Calculated properties

Measurements on W (Im-3m) find a C44 of 153 GPa (single crystal), a Poisson's ratio of 0.27 (298 K, typical handbook value, wrought metal), a longitudinal speed of sound of 5.22 km/s (polycrystal, 295 K), a transverse speed of sound of 2870 m/s (bcc) and a Debye temperature of 400 K (low-temperature value).
Q: What does SCAN give for body-centered cubic tungsten?
A: The second-order elastic constant C<sub>44</sub> is 138.5 GPa, the ν (Hill average) is 0.301, the longitudinal wave speed c<sub>L</sub> in a polycrystal is 5.277 km s⁻¹, the polycrystalline transverse sound velocity is 2.813 km s⁻¹ and the Debye temperature from elastic constants is 375.6 K.

Q: What does PET-OMat-S (machine-learned potential) give for GaAlAsSb [R3m]?
A: The second-order elastic constant C<sub>44</sub> is 28.89 GPa.

Q: What does PET-MAD-S 1.6 (machine-learned potential) give for SSeSn₃Te [P3m1, No. 156]?
A: The second-order elastic constant C<sub>44</sub> is 23.44 GPa, the ν (Hill average) is 0.271, the longitudinal wave speed c<sub>L</sub> in a polycrystal is 2.993 km s⁻¹, the polycrystalline transverse sound velocity is 1.678 km s⁻¹ and the Debye temperature from elastic constants is 181.9 K.

Q: What does SevenNet-0+D3(BJ) (machine-learned potential) give for Ga<sub>4</sub>AlN<sub>5</sub> [R3m]?
A: The second-order elastic constant C<sub>44</sub> is 77.80 GPa, the ν (Hill average) is 0.297, the Vickers hardness H<sub>V</sub> from an empirical formula is 13.67 GPa, the longitudinal wave speed c<sub>L</sub> in a polycrystal is 7.530 km s⁻¹, the polycrystalline transverse sound velocity is 4.046 km s⁻¹ and the Debye temperature from elastic constants is 599.6 K.

Q: What does PET-OMAD-S (machine-learned potential) give for Pt<sub>6</sub>BiSb [I4mm]?
A: The second-order elastic constant C<sub>44</sub> is 37.40 GPa, the ν (Hill average) is 0.383, the longitudinal wave speed c<sub>L</sub> in a polycrystal is 3.501 km s⁻¹, the polycrystalline transverse sound velocity is 1.525 km s⁻¹ and the Debye temperature from elastic constants is 199.4 K.

Q: What does EAM (force field) give for FeCo<sub>2</sub>Pd [P4/mmm]?
A: The second-order elastic constant C<sub>44</sub> is 87.31 GPa, the ν (Hill average) is 0.353, the longitudinal wave speed c<sub>L</sub> in a polycrystal is 5.031 km s⁻¹, the polycrystalline transverse sound velocity is 2.399 km s⁻¹ and the Debye temperature from elastic constants is 347.4 K.

When CoAl (Pm-3m) is measured, the Debye temperature is 630 K (calorimetric, adiabatic low-temperature calorimetry).
Q: What does DFT-r2SCAN give for B2 cobalt aluminide?
A: The second-order elastic constant C<sub>44</sub> is 163.0 GPa, the ν (Hill average) is 0.225, the longitudinal wave speed c<sub>L</sub> in a polycrystal is 7.718 km s⁻¹, the polycrystalline transverse sound velocity is 4.595 km s⁻¹ and the Debye temperature from elastic constants is 676.3 K.

Task: estimate the DFT-PBE result for Ba<sub>4</sub>TeSe<sub>3</sub> [Pm-3m].
Answer: second-order elastic constant C<sub>44</sub> 14.28 GPa, ν (Hill average) 0.254, longitudinal wave speed c<sub>L</sub> in a polycrystal 3.509 km s⁻¹, polycrystalline transverse sound velocity 2.015 km s⁻¹ and Debye temperature from elastic constants 196.8 K